Simulation summary

Q: What does DFT-PBEsol give for TiBiFe2O6 (R3) (uniaxial [0001] strain of -0.8%)?
A: The mean ε_trans is 0.207 %.

Q: What does DFT-PBEsol give for YTlO3 (R32)?
A: The bulk modulus is 137 GPa.

Task: estimate the DFT-PBE result for ordered CsCdCl1.5I1.5 (P-4m2) (at the lattice parameters of Cs2Pb2Cl3I3) (remark: doubtful: the gap is so narrow that the bands may be crossed or inverted).
Answer: calculated E_gap 0.1 eV

Q: What does DFT-PBE give for ordered Ta0.75Nb0.25NO (Cm) (under biaxial strain of -2% in the (100) plane)?
A: The harmonic mean of the directional hole effective masses is 1.165 mₑ, the energy relative to the unstrained structure is 11.45 meV per atom and the mean in-plane stress σ∥ (positive = tensile) is -6.518 GPa.

Q: What does DFT-PBE give for SnSeO4 (Pnma)?
A: The harmonic mean of the directional hole effective masses is 1.255 mₑ.

Task: estimate the DFT-PBEsol result for BaTi2HfO6 (R32) (at 6 gigapascals).
Answer: mean atomic volume 12 A^3/atom

In experiments on unstrained GaSe (hexagonal, P63/mmc), the static permittivity is 10.6 (in the basal plane).
Q: What does PBE+D3(BJ) give for 2H β-GaSe (+3.38% shear deformation between [1-100] and [0001]) (remark: doubtful)?
A: The static εr is 10.

Task: estimate the HSE03 result for Sn2Si3GeSb8 (Pm).
Answer: calculated E_gap 0.0 eV

Q: What does DFT-PBEsol give for Mg2CdZnS4 (C2/m)?
A: The Voigt–Reuss–Hill shear modulus is 44.24 GPa, the polycrystalline Young's modulus (Hill) is 112.8 GPa, the Hill-averaged Poisson ratio is 0.275, the polycrystalline P-wave velocity is 5.848 km/s and the isotropic aggregate VS is 3.256 km/s.

Task: estimate the HSE06@PBE result for GeSi2O6 (C222) (uniaxial [001] strain of +3%).
Answer: calculated E_gap 6.5 eV

Task: estimate the SevenNet-0 (machine-learned potential) result for ordered InP0.375As0.25Sb0.375 (Pm) (under biaxial strain of -1.5% in the (100) plane).
Answer: energy relative to the unstrained structure 2.824 meV per atom and mean in-plane stress σ∥ (positive = tensile) -0.997 GPa

Q: What does PBE0@PBE give for YLuO3 (P3m1)?
A: The calculated E_gap is 6.6 eV.

Q: What does DFT-PBEsol give for layered LiNiO2 (R-3m)?
A: The mean atomic volume is 8 A^3/atom.

When unstrained ZnTe (F-43m) is measured, the band gap is 2.3 eV (300 K).
Task: estimate the HSE06@PBE result for zinc-blende ZnTe (under biaxial strain of +1.5% in the (001) plane).
Answer: calculated E_gap 2.0 eV

As measured, BaNi2P2O8 (R-3) has a volume of 11.91 Å³/atom (diffraction).
Q: What does DFT-PBEsol give for BaNi2P2O8 (R-3)?
A: The mean atomic volume is 12 A^3/atom.

Measurements on unstrained NiSi2 (cubic, Fm-3m) find a density of 4.89 g/cm³.
Task: estimate the DFT-PBEsol result for fluorite-type NiSi2 (uniaxial [001] strain of +2.4%).
Answer: density ρ 4.852 g/cm3, mean nearest-neighbor separation 2.338 angstrom, shortest Si–X distance (X in the first shell) 2.338 angstrom, distance from silicon to the furthest atom in its first coordination sphere 2.338 angstrom and mean ε_trans -0.956 %